DFT results

Bi4Se2S in R-3m, at 3 GPa; HSE06+D3(BJ); softest optical mode frequency at q = 0 (negative if unstable) 36.80 cm-1
ordered Cd0.25Hg0.75Se in R3m, at 0.5 GPa; DFT (LDA); softest optical mode frequency at q = 0 (negative if unstable) 19.21 cm-1
platinum monogermanide (PtGe) in C2/m, at 2 GPa; DFT-PBEsol; softest optical mode frequency at q = 0 (negative if unstable) 55.85 cm-1
BaAg2P2 in I4/mmm; MACE-MPA-0 (machine-learned potential); softest optical mode frequency at q = 0 (negative if unstable) 53.63 cm-1
FeRh2Sb in I4/mmm; SevenNet-l3i5 (machine-learned potential); softest optical mode frequency at q = 0 (negative if unstable) 52.18 cm-1
K2Li2PtO4 in C2/m, +0.5% uniaxial strain along [001]; DFT-r2SCAN; softest optical mode frequency at q = 0 (negative if unstable) 90.61 cm-1
ScAgCd2 in Fm-3m; HSE03; softest optical mode frequency at q = 0 (negative if unstable) 101.8 cm-1
Cd3SnSe4 in I-42m, on the lattice of Cd3ZnSe4; DFT-HSE06; softest optical mode frequency at q = 0 (negative if unstable) -41.73 cm-1
CdZnGa4O8 in R3m; DFT-PBEsol; softest optical mode frequency at q = 0 (negative if unstable) 95.91 cm-1
Mg2CdZnO4 in I-42m, +1.6% biaxial strain in the (001) plane; DFT-PBEsol; softest optical mode frequency at q = 0 (negative if unstable) 121.8 cm-1; average ε_∞ 4.221; n_avg (long-wavelength limit, mean over directions) 2.054
MnRe3Ga4Si4 in I4mm, +3% uniaxial strain along [110], other dimensions held; DFT-r2SCAN; softest optical mode frequency at q = 0 (negative if unstable) 98.76 cm-1
RbCdClBr2 in P21/m, -0.75% biaxial strain in the (001) plane; DFT-r2SCAN; softest optical mode frequency at q = 0 (negative if unstable) 39.74 cm-1; average ε_∞ 3.052; n_avg (long-wavelength limit, mean over directions) 1.747
lithium telluride (Li2Te) in P63/mmc; DFT-r2SCAN; softest optical mode frequency at q = 0 (negative if unstable) 58.95 cm-1
LaYAl2In2 in P-3m1; PET-OMAD-S (machine-learned potential); softest optical mode frequency at q = 0 (negative if unstable) 10.39 cm-1
Ti3TaCN3 in P4/mmm; DFT-HSE06; softest optical mode frequency at q = 0 (negative if unstable) 197.3 cm-1
CuBiS2 in Pnma; DFT-r2SCAN; softest optical mode frequency at q = 0 (negative if unstable) 26.54 cm-1; orientation-averaged phonon thermal conductivity at room temperature 2.773 W/m-K; lattice thermal conductivity (κ_xx + κ_yy + κ_zz)/3 at room temperature with one isotope per element 2.776 W/m-K; vs lab value: thermal conductivity = 0.5 W/(m K) (300 K)
CoPdNi4 in P3m1, +1.2% uniaxial strain along [11-20]; PET-OMat-S (machine-learned potential); softest optical mode frequency at q = 0 (negative if unstable) 63.96 cm-1
zinc sulfide (ZnS) in P63mc, at 10 GPa; DFT-PBEsol; softest optical mode frequency at q = 0 (negative if unstable) 18.49 cm-1; average ε_∞ 6.112; n_avg (long-wavelength limit, mean over directions) 2.472; n_e − n_o 0.005; vs lab value: ZnS (phase not stated) at ambient pressure: electronic permittivity = 5.2, refractive index = 2.4 (approximate); ZnS (wurtzite, P63mc) at ambient pressure: size of the birefringence = 0.004 (single crystal, at 1400 nm)
diplatinum silicide (Pt2Si) in I4/mmm, +2.4% biaxial strain in the (100) plane, other dimensions held; BLYP; softest optical mode frequency at q = 0 (negative if unstable) 89.66 cm-1
Ta6O in C2/m; DFT-r2SCAN; softest optical mode frequency at q = 0 (negative if unstable) 98.67 cm-1
In2Ga2AlSb5 in R3m; PET-OMAD-S (machine-learned potential); softest optical mode frequency at q = 0 (negative if unstable) 26.97 cm-1; orientation-averaged phonon thermal conductivity at room temperature 9.266 W/m-K; phonon thermal conductivity κ_ph in the plane normal to c at room temperature 10.25 W/m-K; κ_ph ∥ c at room temperature 7.289 W/m-K; lattice thermal conductivity (κ_xx + κ_yy + κ_zz)/3 at room temperature with one isotope per element 9.348 W/m-K
Ti2TaS5Se in P3m1; rVV10; softest optical mode frequency at q = 0 (negative if unstable) 26.00 cm-1
Hf2GaC in R-3m, +1.5% uniaxial strain along [11-20]; DFT-PBEsol; softest optical mode frequency at q = 0 (negative if unstable) 116.5 cm-1
YInN2 in I-42d; MACE-MPA-0 (machine-learned potential); softest optical mode frequency at q = 0 (negative if unstable) 119.9 cm-1